Q: What does DFT (r2SCAN) give for the (113) facet of ErCoIn<sub>5</sub> (#123) (spin polarization neglected)?
A: The work function φ is 4.05 eV.

Task: estimate the DFT (r2SCAN) result for Pd2PrSi (110) (Pnma).
Answer: specific surface energy 1.23 J/m^2

Task: estimate the DFT (r2SCAN) result for the (111) facet of Zr<sub>2</sub>CuGe<sub>4</sub> (#63).
Answer: work function φ 4.23 eV

Q: What does DFT (r2SCAN) give for Fe<sub>15</sub>Pd (#221)?
A: The E<sub>f</sub> is -0.02 eV atom⁻¹.

Q: What does DFT (r2SCAN) give for Mg2Ni9O13 (Cm) (remark: the magnetic order is undecided)?
A: The net magnetic moment μ is 0.00 μB per atom.

Q: What does DFT (r2SCAN) give for ordered BeGe<sub>0.5</sub>Si<sub>0.5</sub>P<sub>2</sub> (#82)?
A: The compression modulus is 95 GPa.

Q: What does r2SCAN, Reuss's bound at 300 K give for NaCl-type DyP?
A: The r2SCAN-calculated K<sub>Reuss</sub> at 300 K is 89.5 GPa.

Task: estimate the DFT (r2SCAN) result for chalcopyrite MgGeP<sub>2</sub>.
Answer: calculated electronic band gap 1.73 eV
When MgGeP2 (sphalerite, F-43m) is measured, the band gap is 2.0 eV.

Task: estimate the r2SCANh result for pyrochlore-type La<sub>2</sub>Zr<sub>2</sub>O<sub>7</sub>.
Answer: mean atomic volume 14.3 Å^3/atom
In experiments on it, the volume is 14.26 Å³/atom (diffraction).

Q: What does r2SCANh give for AgSbTe (#12)?
A: The calculated electronic band gap is 0.00 eV.

Task: estimate the r2SCAN+U result for Ca2Mn3O9Y (Pnma) (remark: the magnetic order is undecided).
Answer: net magnetic moment μ 0.67 μB per atom

Q: What does DFT (r2SCAN) give for Ta<sub>2</sub>CoB<sub>2</sub> (#71)?
A: The compression modulus is 287 GPa.